Q: What does MACE-MPA-0 (machine-learned potential) give for rock-salt InP?
A: The volume is 21 A^3/atom.
Experiment gives InP (F-43m) a volume of 25.03 Å³/atom (diffraction).

Q: What does PET-OMAD-S (machine-learned potential) give for CuInTe<sub>2</sub> (I-42d)?
A: The volume is 30 A^3/atom.
In experiments on it, the volume is 29.33 Å³/atom (diffraction).

Q: What does PBE give for cubic BaZrO<sub>3</sub> (Pm-3m) (started as P4mm)?
A: The volume is 15 A^3/atom.
In experiments on it, the volume is 14.73 Å³/atom (diffraction).

Task: estimate the PBEsol result for SnHgSe<sub>2</sub> (P-4m2).
Answer: volume 33 A^3/atom

Task: estimate the bond-order (force field) result for zinc-blende GaAs (F-43m) (+0.75% biaxial strain in the (110) plane).
Answer: volume 23 A^3/atom
In experiments on unstrained GaAs (F-43m), the volume is 22.59 Å³/atom (diffraction).

Task: estimate the PET-OMat-S (machine-learned potential) result for PbGe (F-43m) (+0.75% biaxial strain in the (110) plane).
Answer: volume 34 A^3/atom

Q: What does PBE give for rutile TiO<sub>2</sub>?
A: The volume is 11 A^3/atom.
In experiments on it, the volume is 10.39 Å³/atom (300 K, diffraction).

Q: What does PET-OMat-S+D3(BJ) (machine-learned potential) give for Ga<sub>3</sub>AlP<sub>2</sub>As<sub>2</sub> (Amm2) (+1.2% uniaxial strain along [010])?
A: The volume is 22 A^3/atom.

Task: estimate the CHGNet 0.3.0 (machine-learned potential) result for Ni<sub>4</sub>B<sub>3</sub> (C2/c) (-1% biaxial strain in the (100) plane).
Answer: volume 8 A^3/atom
Experimentally, unstrained Ni4B3 (C2/c) has a volume of 8.52 Å³/atom (diffraction).

Task: estimate the r2SCAN result for HfZrMo<sub>2</sub>Si<sub>2</sub> (Pmc2<sub>1</sub>) (+0.8% biaxial strain in the (001) plane).
Answer: volume 17 A^3/atom

Q: What does PBE give for HfWSe4 (Pc)?
A: The volume is 22 A^3/atom.

Q: What does SCAN give for alpha′-Ag3In (Pm-3m)?
A: The volume is 18 A^3/atom.
Measurements on it find a volume of 17.79 Å³/atom (diffraction).

Q: What does PBE give for TiMo (Cmmm)?
A: The volume is 16 A^3/atom.

Q: What does PBEsol give for Sn<sub>2</sub>SSe (R-3m)?
A: The volume is 25 A^3/atom.

Task: estimate the PET-OMat-S (machine-learned potential) result for Ga<sub>2</sub>PAs (Pmn2<sub>1</sub>) (-1% biaxial strain in the (001) plane).
Answer: volume 22 A^3/atom

Task: estimate the SevenNet-0 (machine-learned potential) result for Cs<sub>2</sub>IBr (P4/mmm).
Answer: volume 47 A^3/atom

Task: estimate the PBEsol result for CoAg<sub>3</sub> (Pmmm).
Answer: volume 15 A^3/atom

Task: estimate the PET-MAD-S 1.6 (machine-learned potential) result for Ag<sub>5</sub>CuSn<sub>2</sub> (Pm).
Answer: volume 18 A^3/atom

Task: estimate the PBE result for GaAlP<sub>2</sub> (R3m).
Answer: volume 21 A^3/atom

Q: What does SevenNet-l3i5 (machine-learned potential) give for LuY (Pm-3m)?
A: The volume is 31 A^3/atom.

Q: What does r2SCAN give for Ga<sub>3</sub>N<sub>2</sub>As (P3m1)?
A: The volume is 15 A^3/atom.

Task: estimate the r2SCAN result for Ti<sub>3</sub>V<sub>2</sub>Si<sub>3</sub> (P6<sub>3</sub>/mcm) (-1.5% biaxial strain in the (10-10) plane).
Answer: volume 14 A^3/atom

Task: estimate the PBE+D3(BJ) result for LiAsNF (R3m).
Answer: volume 12 A^3/atom

Q: What does PET-OMAD-S (machine-learned potential) give for Ta<sub>2</sub>O<sub>5</sub> (Cmmm) (-3% uniaxial strain along [100])?
A: The volume is 14 A^3/atom.
When unstrained Ta2O5 (Pmmm) is measured, the volume is 12.73 Å³/atom (diffraction).

Q: What does MACE-MPA-0 (machine-learned potential) give for CuLi<sub>2</sub>Sb (Fm-3m)?
A: The volume is 16 A^3/atom.

Q: What does PET-MAD-S 1.6 (machine-learned potential) give for Cs<sub>2</sub>ZnBr<sub>4</sub> (Pnma) (+1.5% uniaxial strain along [010])?
A: The volume is 39 A^3/atom.
Measurements on unstrained Cs2ZnBr4 (Pnma) find a volume of 38.24 Å³/atom (diffraction).

Task: estimate the PET-OMat-S (machine-learned potential) result for HfZrNb<sub>2</sub>N<sub>4</sub> (Pmm2).
Answer: volume 11 A^3/atom

Task: estimate the CHGNet 0.3.0 (machine-learned potential) result for orthorhombic Ba<sub>2</sub>LaCu<sub>3</sub>O<sub>7</sub> (-1.6% biaxial strain in the (001) plane).
Answer: volume 14 A^3/atom

Task: estimate the r2SCAN result for TiCrC<sub>2</sub> (R-3m).
Answer: volume 9 A^3/atom

Q: What does PET-OMAD-S+D3(BJ) (machine-learned potential) give for AlB<sub>5</sub>N<sub>6</sub> (P-62m)?
A: The volume is 9 A^3/atom.

Task: estimate the PBE result for ScAlCO (P63mc).
Answer: volume 12 A^3/atom
Experimentally, ScAlCO (R-3m) has a volume of 11.55 Å³/atom (293 K, diffraction).

Q: What does MACE-MPA-0 (machine-learned potential) give for SrAg<sub>2</sub>ZrSn<sub>2</sub> (R3m) (+1.6% biaxial strain in the (0001) plane)?
A: The volume is 26 A^3/atom.